Simulation summary

Q: What does DFT (LDA) give for monoclinic hafnium zirconate (P21/c, no. 14) (+2.25% shear deformation between [001] and [010])?
A: The theoretical electronic band gap is 3.7 eV.

Q: What does DFT (LDA) give for tetragonal GeSi7 (P-4m2, no. 115)?
A: The cell volume per atom is 20 Å³ per atom.

Task: estimate the PET-OMat-S (machine-learned potential) result for trigonal Ga2Al4SbAs5 (P3m1, no. 156).
Answer: second-order elastic constant C44 30.35 GPa, Hill-averaged Poisson ratio 0.255, empirical Vickers hardness estimate 5.339 GPa, longitudinal sound velocity vl (polycrystalline) 5.082 km s⁻¹, transverse sound velocity vt of the polycrystalline aggregate 2.913 km s⁻¹ and Debye temperature from elastic constants 330.8 K

Q: What does DFT-PBEsol give for triclinic La3Y3TaNbO14 (P1, no. 1)?
A: The cell volume per atom is 14 Å³ per atom.

Task: estimate the DFT-PBE result for tetragonal MnFe2PdNi8 (P4mm, no. 99).
Answer: cell volume per atom 12 Å³ per atom

Q: What does rev-vdW-DF2 give for brucite MgH2O2?
A: The theoretical minimum direct band gap is 4.405 eV.

Q: What does DFT-PBEsol give for tetragonal LiPbAs (P42/mmc, no. 131)?
A: The a-axis length is 4.861 Å, the lattice parameter c is 6.911 Å, the crystal density is 5.880 g cm⁻³ and the mean NN distance is 2.614 Å.

Q: What does DFT (LDA) give for cubic PtMg2 (Fm-3m, no. 225)?
A: The average DOS within approximately ±0.2 eV of the Fermi level is 0.295 states/eV per atom and the mean magnitude of the group velocity on the Fermi surface is 9.580 10⁵ m/s.

Q: What does DFT-PBE give for orthorhombic TaNbS5 (Imma, no. 74) (at 2 GPa)?
A: The a-axis length is 4.808 Å, the b-axis length is 9.437 Å, the lattice parameter c is 14.96 Å, the crystal density is 4.247 g cm⁻³, the mean NN distance is 2.333 Å and the shortest Ta–neighbor distance in the first coordination shell is 2.217 Å.

Q: What does DFT-PBE give for tetragonal NaSmS2 (P4/mmm, no. 123) ((001) in-plane biaxial strain of -2.4%)?
A: The net spin moment is 1.2 μB per atom.

Task: estimate the PET-OMat-S (machine-learned potential) result for orthorhombic ZrTaTi2Si4 (Pmm2, no. 25) (at 9 GPa).
Answer: cell volume per atom 15 Å³ per atom

Experiment gives Ba2BiTaO6 (R-3) a band gap of 3.2 eV (film, 40 nm, optical absorption).
Task: estimate the HSE06@PBE result for orthorhombic Ba2BiTaO6 (Pmm2, no. 25).
Answer: theoretical minimum direct band gap 3.349 eV

Q: What does DFT-PBEsol give for a 2D sheet of Ti2S3Se?
A: The mean NN distance is 2.405 Å, the z_max − z_min of the atomic positions is 3.140 Å, the a-axis length is 3.321 Å, the b-axis length is 5.754 Å and the avg. NN distance at the Ti site (6 neighbors) is 2.456 Å.

Q: What does DFT-PBEsol give for WAlN2 (P63/mmc)?
A: The average DOS within approximately ±0.2 eV of the Fermi level is 0.319 states/eV per atom.

As measured, InAs (F-43m) at ambient pressure has a volume of 27.79 Å³/atom (diffraction).
Task: estimate the MACE-MPA-0 (machine-learned potential) result for zinc-blende InAs (F-43m) (at 4 GPa).
Answer: cell volume per atom 28 Å³ per atom

Task: estimate the MACE-MPA-0 (machine-learned potential) result for tetragonal CdHgS2 (P-4m2, no. 115) (ε_[110] = +2%, uniaxial) (remark: without LO-TO splitting).
Answer: top zone-centre optical mode 253 1/cm